DFT (PBEsol) predicts that SrInN (space group P4/nmm) has a lowest q = 0 optical phonon frequency ν_opt (minus sign if imaginary) of 86.99 cm⁻¹.

DFT (PBEsol) predicts that BaScSe2 (space group R-3m) has an E_form of -1.82 eV/atom.

DFT (PBEsol) predicts that chi-WCo3 (uniaxial ε_[0001] = -3%, ε⊥ = 0) (remark: without LO-TO splitting) has a highest optical phonon frequency at Γ of 352 cm⁻¹.

PET-MAD-S 1.6 (machine-learned potential) predicts that Sc5AgSe8 (space group F-43m) has an E_form of -1.73 eV/atom.

DFT (PBEsol) predicts that V6Mo3MnCr2 (space group Cmmm) has a volume per atom of 12.9 A^3/atom.

PET-MAD-S 1.6 (machine-learned potential) gives ordered Rb0.5K1.5TlI3 (space group C2) an E_form of -1.52 eV/atom.

DFT (PBEsol) predicts that YAgS2 (space group P-42_1m) has a theoretical band-gap energy of 1.22 eV.

r2SCAN meta-GGA gives ordered Mg0.5Cd0.5S0.5Se0.5 (space group P3m1) (under biaxial strain of +3% in the (0001) plane) an ε⊥ (normal to the (0001) plane) of -2.865 %.

PET-MAD-S 1.6 (machine-learned potential) gives Ba2Zn4Bi3P (space group C222) (under biaxial strain of -1.5% in the (001) plane) (remark: doubtful: it relaxed to a cell whose proportions differ from the given one's by over 8%; without LO-TO splitting) a highest optical phonon frequency at Γ of 217 cm⁻¹.

DFT (PBEsol) predicts that orthorhombic ZrMo2O8 (-1% axial strain in the [010] direction) has a static k value of 12.5.

r2SCAN+D4 gives ordered KBr0.5Cl0.5 (space group P-6m2) a volume per atom of 41.4 A^3/atom.

PET-OMat-S (machine-learned potential) gives K2Na2Cd4BiAs3 (space group I4mm) a Hill shear modulus of 10.25 GPa, an E_VRH of 26.58 GPa, a maximum zone-centre vibrational frequency of the computational cell of 158.6 cm⁻¹, a ΔH_mix relative to KNaCd2Bi2 (P4mm) and KNaCd2As2 (P4mm) of 18.18 meV/atom, a Hill-averaged Poisson ratio of 0.296 and a polycrystalline longitudinal sound velocity of 2.697 km s⁻¹.

PET-OMat-S (machine-learned potential) predicts that SrMgZnGa2 (space group I-4m2) (P = 1 GPa) has a volume per atom of 22.1 A^3/atom.

r2SCAN meta-GGA gives Cu2ZnSnS4 (space group I-42m) (+1.5% axial strain in the [100] direction) (remark: without LO-TO splitting) a highest optical phonon frequency at Γ of 347 cm⁻¹. Experiment gives unstrained Cu2ZnSnS4 (I-4) a highest zone-centre phonon of 352 cm⁻¹ (single crystal, polarised Raman scattering).

DFT (PBEsol) gives FrKAg2Te2 (space group P-3m1) (remark: without LO-TO splitting) a highest optical phonon frequency at Γ of 142 cm⁻¹.

optB88-vdW gives Sc2Si (space group Cmcm) (fixed Y2Si cell) a mean density of states in a window of roughly ±0.2 eV centred on EF of 0.850 states/eV per atom.

r2SCAN meta-GGA predicts that Sr3Ti2SnO9 (space group P-3m1) (-3.6% axial strain in the [11-20] direction) has an E_strained − E_unstrained of 14.56 meV/atom and a σ_uniaxial (tensile > 0) of -10.54 GPa.

PBEsol+DMFT gives NbAu3 (space group Pmmn) a max. long-lived d moment (PM state) of 0.135 μB, a max. d-shell μ_inst of 1.810 μB and a quasiparticle mass renormalisation of 1.137.

DFT (PBEsol) gives ordered Ba2Sn0.5Ge0.5Se0.5S3.5 (space group P1) a conduction-band effective mass of 0.46 m_e.

SCAN0 predicts that W2Mo2S7Se (space group P3m1) (+1.5% biaxial strain in the (0001) plane) has a theoretical band-gap energy of 1.67 eV.

optB88-vdW gives Ti4VC4 (space group I4/m) (remark: doubtful: it includes the strain energy of another functional's geometry) an E_form of -0.85 eV/atom.

r2SCAN0 predicts that MgS (space group P6_3/mmc) (fixed MgSe cell) has a theoretical minimum vertical band gap of 4.708 eV.

HSE06 hybrid DFT predicts that LaAgMgGa4 (space group P4/mmm) has an E_form of -0.29 eV/atom.

r2SCAN meta-GGA predicts that ScBiO3 (space group Cc) (-3% biaxial strain in the (001) plane) has a volume per atom of 13.2 A^3/atom. Experiment gives unstrained ScBiO3 (C2) a volume of 13.73 Å³/atom (diffraction).

DFT (PBEsol) predicts that Ga3AlAsBi3 (space group Pmm2) has a mean density of states in a window of roughly ±0.2 eV centred on EF of 0.053 states/eV per atom, a Hill shear modulus of 24.14 GPa, an E_VRH of 61.92 GPa, a Hill-averaged Poisson ratio of 0.282, a polycrystalline longitudinal sound velocity of 3.457 km s⁻¹ and a polycrystalline transverse sound velocity of 1.904 km s⁻¹.

DFT (PBEsol) predicts that Ta4Nb3 (space group I4/mmm) (remark: without LO-TO splitting) has a highest optical phonon frequency at Γ of 199 cm⁻¹.

rev-vdW-DF2 gives LaYBi2 (space group R-3m) (under biaxial strain of +1% in the (10-10) plane) a mean density of states in a window of roughly ±0.2 eV centred on EF of 0.151 states/eV per atom and a mean carrier speed at the Fermi energy of 5.390 10⁵ m/s.

TASK predicts that FrScO2 (space group I-42d) has a theoretical band-gap energy of 5.90 eV.

PET-MAD-S 1.6 (machine-learned potential) gives Cu3TaS3Te (space group R3m) (under +2.25% shear between [0001] and [1-100]) a lowest q = 0 optical phonon frequency ν_opt (minus sign if imaginary) of 72.09 cm⁻¹.

HSE06 hybrid DFT gives Fe2IrZn (space group P4/mmm) a lowest q = 0 optical phonon frequency ν_opt (minus sign if imaginary) of 133.8 cm⁻¹.

HSE12 predicts that BaZn4La (space group F-43m) has a volume per atom of 23.6 A^3/atom.

MACE-MPA-0 (machine-learned potential) predicts that Ti2Pt3 (space group C2/m) has a lowest q = 0 optical phonon frequency ν_opt (minus sign if imaginary) of 91.59 cm⁻¹.